First-principles data

| crystal | space group | system | experimental value | theory | remark | result |
|---|---|---|---|---|---|---|
| La3ZnIn2 | P-3m1 | (10-10) surface, 4.7 Å film | - | r2SCAN meta-GGA | - | density of states within about 0.2 eV of the Fermi level 0.968 states/eV per atom |
| orthorhombic Al$_{3}$CoIrNi | No. 38 | - | - | r2SCAN meta-GGA | - | energy of formation -0.75 eV/atom |
| CsCl-type RhIn | Pm-3m | Nb substituting for Rh, 1 in 16 | - | DFT (PBEsol) | - | substitution energy 1.71 eV |
| monoclinic LiO$_{6}$RuScTi | No. 4 | - | - | r2SCAN meta-GGA | doubtful: two programs disagree under PBEsol | largest spin moment on one atom 1.480 μB |
| hexagonal Bi$_{2}$Ge$_{3}$O$_{9}$ | No. 176 | - | - | DFT-LDA | - | calculated widest gap near the Fermi level 3.092 eV; calculated gap between filled and empty levels 3.092 eV |
| GeI2 | P63mc | Pb substituting for Ge, 1 in 8 | undoped GeI2 (P-3m1): band gap = 2.59 eV (optical measurement) | rVV10 | - | calculated widest gap near the Fermi level 1.820 eV; calculated gap between filled and empty levels 1.820 eV |
| orthorhombic Ba$_{2}$O$_{5}$W | No. 62 | Ag$_\text{W}$ center, substitution level 1/4 | - | r2SCAN meta-GGA | - | net spin moment of the cell 1 μB; largest spin moment on one atom 0.350 μB |
| orthorhombic NiPS | No. 29 | V$_\text{S}^{0}$ center, calculated in a cell of 24 atoms | - | HSE12s | - | density of states within about 0.4 eV of the Fermi level 0.407 states/eV per atom |
| rhombohedral AsTe$_{2}$Tl | No. 160 | Te$_\text{Tl}^{0}$ center, calculated in a cell of 28 atoms | undoped AsTe2Tl (amorphous): optical gap = 0.62 eV (300 K) | HSE06 hybrid DFT | - | calculated widest gap near the Fermi level 0.238 eV; calculated gap between filled and empty levels 0.000 eV |
| rhombohedral B$_{2}$Co$_{3}$Zr | No. 166 | vanadium atom occupying a Zr lattice site (site 1 of 2), substitution level 1/6 | - | r2SCAN meta-GGA | - | lattice constant a 8.330 Å; lattice constant c 8.889 Å; mean distance from the doped site to its 20 nearest neighbours 2.868 Å; change in volume per atom -1.506 % |
| hexagonal HfZr$_{2}$ | No. 191 | - | HfZr2 (phase not stated): band gap = 0 eV (a metal, no gap) | HSE12s+SOC | - | calculated band gap 0.00 eV |
| monoclinic Au$_{6}$Co$_{2}$Pd | No. 12 | - | - | MACE-MPA-0 (machine-learned potential) | - | volume 16.4 Å³/atom |
| (100) tetragonal AgAl surface | No. 123 | 12.8 Å thick layer | - | HSE06 hybrid DFT | doubtful: it includes the strain energy of another functional's geometry | surface energy 0.86 J/m2 |
| monoclinic Cs$_{4}$O$_{4}$Rh | No. 12 | - | - | MACE-MPA-0 (machine-learned potential) | - | shear modulus (Hill average) 5.76 GPa; Young's modulus (Hill average) 15.64 GPa; Poisson's ratio (Hill average) 0.356; longitudinal speed of sound in a polycrystal 2.278 km/s; transverse speed of sound in a polycrystal 1.077 km/s; elastic Debye temperature 121.9 K |
| tetragonal CaLaRh$_{2}$ | No. 123 | V$_\text{Ca}^{0}$ center, pure-element reservoirs, 32-atom supercell | - | HSE06 hybrid DFT | doubtful: it includes the strain energy of another functional's geometry | defect formation energy 2.54 eV |
| Cr$_{4}$Ru | - | (100) thin film, ~10 Å thick ({210} of the parent cubic lattice), outermost Cr replaced by W | - | HSE06 hybrid DFT | - | work function 4.23 eV |